Compound & Symmetry & Functional & V/N [A^3/atom] & experiment \\
\hline
K$_2$Al$_4$SnTe$_8$ & P4 & r2SCAN & 32.5 & - \\
GdCuO$_2$ & P6$_3$/mmc & r2SCAN & 16.0 & - \\
MgBr$_2$·6H$_2$O & C2/m & r2SCAN+rVV10 & 10.6 & - \\
AgNbN$_2$ & R-3m & r2SCAN+rVV10 & 13.3 & - \\
Ni$_2$AlSi & Fm-3m & r2SCAN & 11.2 & - \\
NaMn2Te3 & C2/m & r2SCAN & 31.8 & - \\
Be$_5$P$_4$F$_{10}$ & P-4m2 & r2SCAN+rVV10 & 14.5 & - \\
Sm$_3$IrO$_7$ & P2$_1$2$_1$2$_1$ & r2SCAN & 13.6 & - \\
NiPtO$_2$ & I4$_1$22 & r2SCAN+U & 11.9 & - \\
Ti$_2$WRe & Fm-3m & PBEsol & 15.0 & - \\
MgSnO$_2$F$_2$ & Pmmm & r2SCAN & 11.8 & - \\
InGeSe & R-3m & r2SCAN+rVV10 & 27.3 & - \\
In$_4$Se$_5$ & C2 & r2SCAN+rVV10 & 27.6 & - \\
half-Heusler ThNiSn & - & r2SCAN & 23.5 & volume 23.35 Å³/atom (diffraction) \\
VWO$_4$ & P2/c & r2SCANh & 11.0 & - \\
CaPd$_4$Te$_2$ & P4$_2$/mnm & PBEsol & 19.2 & - \\
Cu$_5$Zn$_3$Al$_3$ & P3m1 & r2SCAN & 13.4 & - \\
ordered Sr$_2$Ge$_{0.5}$Si$_{0.5}$B$_2$O$_7$ & P1 & r2SCAN & 12.0 & - \\
SnSe & Pbca & r2SCAN & 29.6 & SnSe (Fm-3m): volume 27.27 Å³/atom (diffraction) \\
CsTaW$_6$SbO$_{24}$(NO$_2$) & P1 & r2SCAN+U & 15.3 & - \\
Cu$_2$Au$_2$TiS$_4$ & P4$_2$/mcm & r2SCAN+rVV10 & 23.1 & - \\
Cu$_3$NiPd$_2$O$_6$ & Pmmm & r2SCAN & 11.2 & - \\
CaPb3Dy2Ta2O12 & Pc & r2SCAN & 14.3 & - \\
Nb$_2$VC$_2$ & C2/m & r2SCAN & 12.2 & - \\
ZnIn(AsO$_4$)F$_2$ & Pna2$_1$ & r2SCAN & 12.3 & - \\
Cs$_2$ZnSnTe$_4$ & C2/c & r2SCAN+rVV10 & 40.8 & - \\
ScTiN2 & I41/amd & r2SCAN & 10.3 & - \\
CsSbCl$_3$ & Pm-3m & r2SCAN+rVV10 & 32.9 & - \\
ordered Hg$_{0.5}$Cd$_{0.5}$Se & P-4m2 & r2SCAN+rVV10 & 28.7 & - \\
CdGa$_2$SiN$_4$ & R-3 & r2SCAN & 17.2 & - \\
In$_4$Ge$_4$O$_{13}$F & Imm2 & r2SCAN+rVV10 & 10.7 & - \\
Cs$_3$LiZnGaSb$_3$ & P-6 & r2SCAN+rVV10 & 36.5 & - \\